Task: estimate the optB88-vdW result for PbZnTe2 (space group R3m) (-1% biaxial strain in the (0001) plane) (remark: doubtful).
Answer: conduction-band effective mass 0.35 m₀

Task: estimate the rev-vdW-DF2 result for TaSn3S8 (space group P-3m1).
Answer: mean atomic volume 22.1 Å3/atom

Task: estimate the DFT-r2SCAN result for Ti2GeAs3 (space group P-4m2) (same cell size and shape as Hf2GeAs3).
Answer: mean nearest-neighbor separation 2.729 Å and mean Ti-site bond distance (CN = 9) 2.826 Å

Q: What does evGW@r2SCAN give for Ga2TeSe (space group P6_3mc)?
A: The computed bandgap energy is 1.56 eV.
Experiment gives GaTe0.5Se0.5 (alloy, monoclinic, C2/m) a band gap of 1.8 eV (nanostructure, photoluminescence).